Calculated properties

When rutile tantalum(IV) oxide is calculated with SevenNet-l3i5 (machine-learned potential), the E_f is -2.57 eV/atom.
We ran r2SCAN meta-GGA on monoclinic InB5P6 (space group No. 8) (remark: doubtful: it includes the strain energy of another functional's geometry) and found that its E_f is -0.19 eV/atom.
We ran DFT-LDA on orthorhombic La2Al3In (space group No. 25) and found that its average DOS within approximately ±0.2 eV of the Fermi level is 0.537 states/eV per atom.
We ran DFT (PBEsol) on ZrNF (space group F-43m) (+0.5% uniaxial strain along [001]) and found that its volume is 11.4 Å^3/atom.
We ran r2SCAN meta-GGA on tetragonal Fe6Co6PtNi (space group No. 99) ((100) biaxial strain, ε = +1%) and found that its calculated bandgap is 0.00 eV.
When monoclinic PtCoNi2Si4 (space group No. 6) is calculated with DFT (PBEsol), the E_f is -0.66 eV/atom.
We ran vdW-DF on rhombohedral Sc3GaO6 (space group No. 146) ((11-20) biaxial strain, ε = -3%) and found that its CBM effective mass is 1.94 mₑ.
When gamma-Si3N4 (space group Fd-3m) is calculated with PBE+D3(BJ), the volume is 8.3 Å^3/atom. When Si3N4 (P63/m) is measured, the volume is 10.39 Å³/atom (200 K, diffraction).
We ran r2SCAN meta-GGA on a 2D form of SnGeO2 (+1.2% uniaxial strain along the shortest lattice vector) and found that its electron affinity is 2.43 eV.
When orthorhombic MnNiH4 (space group No. 65) is calculated with DFT (PBE), the minimum optical phonon frequency ω_min at the Γ point (imaginary modes negative) is 106.6 cm-1.
When cubic lanthanum pyrosilicate (space group No. 227) (uniaxial strain ∥ [001]: -1.6%) is calculated with MACE-MPA-0+D3(BJ) (machine-learned potential), the minimum optical phonon frequency ω_min at the Γ point (imaginary modes negative) is 51.01 cm-1.
We ran LAK on orthorhombic iron(III) vanadate (space group No. 65) and found that its average DOS within approximately ±0.2 eV of the Fermi level is 0.360 states/eV per atom, its spin polarization ratio near the Fermi energy is -21.27 % and its maximum atom-resolved spin moment is 1.571 μ_B. As measured, FeVO4 (P-1) has an ordered moment of 4.51 μB (for Fe, the largest of three sites, along the ellipse's major axis, at 2 K, by neutron diffraction).